DFT results

1. Sc3IrGa2Al3 (space group P-62m), (10-10) surface, 17.2 Å film: r2SCAN density of states N(E) averaged over approximately E_F ± 0.2 eV 0.477 states/eV per atom
2. tetragonal TiMo5Al2 (space group P-4m2), point defect Al_Ti^{0}, supercell size: 32 atoms: N12 density of states N(E) averaged over approximately E_F ± 0.4 eV 0.640 states/eV per atom
3. monoclinic Ru2Rh3Pt4(100) (space group C2/m), 10.9 Å thick film: mBEEF electron work function 5.16 eV
4. monoclinic SrTeF6(010) (space group C2/m), 9.5 Å thick film: HSE06 valence band maximum below the vacuum level 7.15 eV
5. orthorhombic AgAlO2: r2SCANh calculated widest gap in the density of states around E_F 2.116 eV, calculated HOMO-LUMO energy gap ΔE_HL 2.116 eV [expt.: band gap = 2.83 eV]
6. hexagonal CrRh3 (space group P63/mmc), point defect Ni_Cr, Ni doping level: 25%: PBEsol lattice parameter a 5.320 Å, lattice constant c 4.225 Å, average distance from the dopant site to its 12 nearest neighbors 2.637 Å, change in average atomic volume 0.071 %
7. trigonal CrMo3C2N2 (space group P3m1): r2SCAN+rVV10 density of states N(E) averaged over approximately E_F ± 0.2 eV 0.359 states/eV per atom
8. Sn3O4 (space group P21/c): HSE06 calculated widest gap in the density of states around E_F 2.486 eV, calculated HOMO-LUMO energy gap ΔE_HL 2.486 eV [expt.: Sn3O4 (P21/c): band gap = 2.61 eV (nanostructure, diffuse reflectance)]
9. monoclinic GaAl2N3(100) (space group C2/m), 12.3 Å thick film: HSEsol calculated direct band gap 3.205 eV [expt.: GaAl2N3 (alloy, P63mc): band gap = 4.87 eV (film, optical transmittance and reflectance)]
10. rhombohedral Ba2PtGa (space group R3m), point defect V_Ga^{0}, 28-atom supercell, referenced to the pure elements: PBEsol defect formation energy 1.25 eV
11. orthorhombic BaCaZn2Sn2 (space group Imm2): PBEsol ΔH_f -0.50 eV per atom
12. NaAg2TlSe2 (space group P-3m1), (11-20) surface, 11.1 Å film: PBEsol surface formation energy 0.37 J/m²
13. trigonal Ba2CaRuFe2O9 (space group P-3m1): HSEsol total magnetic moment per atom 0.80 μB/atom
14. tetragonal VNi2Ga(110) (space group P4/mmm), 3.7 Å thick film: r2SCAN density of states N(E) averaged over approximately E_F ± 0.2 eV 1.046 states/eV per atom
15. orthorhombic CsCuSe (space group Cmcm), point defect V_Se^{0}, 36-atom supercell, referenced to the pure elements: r2SCAN+D4 (remark: doubtful: it includes the strain energy of another functional's geometry) defect formation energy 3.70 eV
16. orthorhombic MoW3Pt8 (space group Immm): r2SCAN D_calc 19.85 g cm⁻³, average distance from each atom to its closest neighbor 2.609 Å, lattice parameter a 4.462 Å, unit cell dimension b 7.730 Å, lattice constant c 10.71 Å, mean bond length at the Mo site for 14-fold coordination 2.871 Å
17. monoclinic MgHgSe2 (space group Cm): r2SCAN arithmetic mean of the Voigt and Reuss shear moduli 15.25 GPa, Young's modulus (Voigt–Reuss–Hill average) 41.46 GPa, Poisson's ratio ν_H in the Hill approximation 0.360, longitudinal wave velocity of the polycrystalline aggregate 3.498 km/s, transverse sound velocity v_t of the polycrystalline aggregate 1.637 km/s, elastic Debye temperature θ_D 180.8 K
18. MgHgS2, (010) slab, around 9 Å in thickness, indices relative to the ordered structure's axes: PBEsol+U valence band maximum below the vacuum level 5.81 eV
19. orthorhombic FePt3Ni12 (space group Fmmm), point defect Au_Ni (next to 8 Ni and 4 Pt), 1 in every 24 substituted: PBEsol substitutional energy 0.66 eV
20. hexagonal Bi3Se3O(0001) (space group P63/m), 9.0 Å thick film: PBEsol surface formation energy 0.23 J/m²
21. Pd2AuZn (space group Fm-3m), (110) surface, 11.0 Å film: PBEsol electron work function 5.00 eV
22. 2H-NbS2 (space group P63/mmc): SCAN+rVV10 density of states N(E) averaged over approximately E_F ± 0.4 eV 0.688 states/eV per atom
23. orthorhombic Ag2AsSe3(010) (space group Imm2), 18.0 Å thick film: SG4 density of states N(E) averaged over approximately E_F ± 0.2 eV 0.435 states/eV per atom
24. LaPtSi2 (space group Cmcm), neutral La vacancy, 32-atom cell, from the pure elements: AM05 (remark: doubtful: it includes the strain energy of another functional's geometry) defect formation energy 5.30 eV
25. ScCr2Ga4 (space group I4/mmm), (101) surface, 7.8 Å film: PBEsol+DMFT (remark: doubtful: the result may owe much to the strain of another method's geometry) highest long-lived on-site d-electron moment in the paramagnetic (PM) phase 3.574 Bohr magnetons, largest instantaneous d-shell magnetic moment 3.823 Bohr magnetons
26. tetragonal FeBi2(101) (space group I4/mcm), 8.7 Å thick film: HSE12 calculated band-gap energy 0.00 eV
27. tetragonal Ti2NbZn(100) (space group I4/mmm), 3.9 Å thick film: r2SCAN+SOC electron work function 3.92 eV
28. CsCl-type CoSi, point defect In_Co, In doping level: 12.5%: PBEsol+DMFT highest long-lived on-site d-electron moment in the paramagnetic (PM) phase 0.193 Bohr magnetons, largest instantaneous d-shell magnetic moment 1.344 Bohr magnetons
29. tetragonal SrCa3Ag2Pd2 (space group P-4m2): MACE-MPA-0 (machine-learned potential) cell volume per atom 24.8 A^3/atom
30. monoclinic WO3 (space group P21/c): HSE06 (remark: doubtful) calculated widest gap in the density of states around E_F 2.897 eV, calculated HOMO-LUMO energy gap ΔE_HL 2.897 eV [expt.: band gap = 2.8 eV (n-type)]
31. tetragonal Ta5VPt2 (space group P-4m2), point defect Al_Pt, 1 in every 8 substituted: PBEsol substitutional energy 0.71 eV
32. tetragonal Ca5PdAg4 (space group P4/mmm): HSE06 (remark: doubtful: it includes the strain energy of another functional's geometry) ΔH_f -0.35 eV per atom